Q: What does rev-vdW-DF2 give for the neutral S self-interstitial (Sᵢ) in 1T-titanium disulphide ((0001) biaxial strain ε = +1%, 27-atom cell, Ti-rich limit)?
A: The formation energy E_f is 3.87 eV.

Task: estimate the SevenNet-l3i5 (machine-learned potential) result for Pt substituting for Ni (site 2 of 3) in Ni3CuAl4 [P4/mmm] (1 in 12) (remark: doubtful: it relaxed to a cell whose proportions differ from the given one's by over 8%).
Answer: energy of substitution -0.55 eV

Task: estimate the LDA result for Lu1 O8 Ta2 Y1 [P2] (remark: doubtful: it includes the strain energy of another functional's geometry).
Answer: formation energy from the elements -3.67 eV per atom

Task: estimate the revPBE result for a (0 0 1)-oriented surface of rutile molybdenum(IV) oxide (8.0 Å thick film) (remark: doubtful: it includes the strain energy of another functional's geometry).
Answer: surface energy per unit area 1.20 J/m2

Q: What does PET-MAD-S 1.6+D3(BJ) (machine-learned potential) give for Zn substituting for In (site 3 of 4) in In4GaAs2Sb3 [Cm] (1 in 12)?
A: The energy of substitution is 0.28 eV.

Q: What does WC give for Rb₂MnF₄ (dirubidium manganese tetrafluoride) [Fmmm]?
A: The max. atomic spin moment ms is 4.383 μ_B.

Q: What does LDA give for a free-standing 2D crystal of S4 Sn1 Ti1 [C2/m] (number of layers: 1) (remark: doubtful)?
A: The E_vac − EF is 6.51 eV.

Q: What does MS2 give for a free-standing 2D crystal of S2 Se4 Sn2 V1 [C2/m] (thickness of 2 layers) (remark: doubtful: the cells may differ in a second way, such as a distortion that only some of them made, so their differences needn't come from the stated change)?
A: The total magnetic moment per atom is 0.11 μB per atom.

Q: What does rev-vdW-DF2 give for a free-standing 2D crystal of GaS (gallium monosulfide) [R3̄m] (thickness of 2 layers)?
A: The ionization potential (IP) is 6.09 eV.
When GaS (P63/mmc) is measured, the ionisation energy is 6.5 eV (ultraviolet photoemission in ultrahigh vacuum).

Task: estimate the SevenNet-0 (machine-learned potential) result for the (010) surface of ZrTiN2 [Pmmn] (4.4 Å film).
Answer: surface energy per unit area 1.26 J/m2

Q: What does r2SCAN give for the neutral Sc vacancy (V_{Sc}) (site 3 of 3) in Al1 N3 Sc2 [P3̄m1] (vs. pure elements, 48 atoms/cell) (remark: doubtful: it includes the strain energy of another functional's geometry)?
A: The formation energy E_f is 10.16 eV.

Q: What does MACE-MPA-0+D3(BJ) (machine-learned potential) give for Ga3 Gd1 O6 [R3]?
A: The bulk modulus B0 is 164 GPa.